First-principles data

formula	space group	case	theory	remark	workfunction [eV]	experiment
bcc Fe	Im-3m	(001) surface, 5.6 Å film	AM05	-	3.65	work function 4.68 eV (bcc, single crystal, (001) face)
Ni(3 1 1)	#225	11.4 Å slab	GGA-PBE	-	4.26	Ni (Fm-3m): work function 5.22 eV
W3S5Se	-	neutral W vacancy (next to 4 S and 2 Se) in a sheet, 27-atom cell	HSE	doubtful	5.43	-
CuSnO2	P4mm	sheet, 3 layers	LDA+U	doubtful	5.31	-
Ni3Fe(1 0 0)	#59	6.0 Å slab	GGA-PBE	-	4.74	-
Ga8Se7S	-	neutral Ga-on-Se antisite (site 3 of 3) in a sheet, 32-atom cell	PBE+D3	doubtful	4.99	-
TaZrCu(1 0 0)	#107	5.8 Å slab	GGA-PBE	-	3.67	-
WMoSe2Te2	Pmn21	sheet, 1 layer	GGA-PBE	doubtful	4.44	-
HfNiSi2(1 0 0)	#31	3.8 Å slab	r²SCAN	-	4.43	-
Mn2AlSb	-	(100) film, about 10 Å thick (on the ordered crystal's own axes), with Bi for the outermost Sb	r²SCAN	-	4.05	-
YGaSe3	#156	two-dimensional crystal, 1L	DFT-LDA	doubtful	6.65	-
fcc Pd(1 1 1)	-	9.1 Å slab	revPBE	-	4.95	work function 5.55 eV ((111) face)
Sb	-	(10-11) surface slab, approximately 11 Å thick, with In on the outermost Sb sites	GGA-PBE	doubtful: a label or description may not fit the structure that was computed	3.60	-
HfZrCN(11-20)	#156	9.6 Å slab	GGA-PBEsol	-	3.55	-
HfCoSi	F-43m	(110) surface, 10.2 Å film	rev-vdW-DF2	-	4.17	-
B2 NiMn	Pm-3m	(110) surface, 6.1 Å film	GGA-PBEsol	-	4.68	-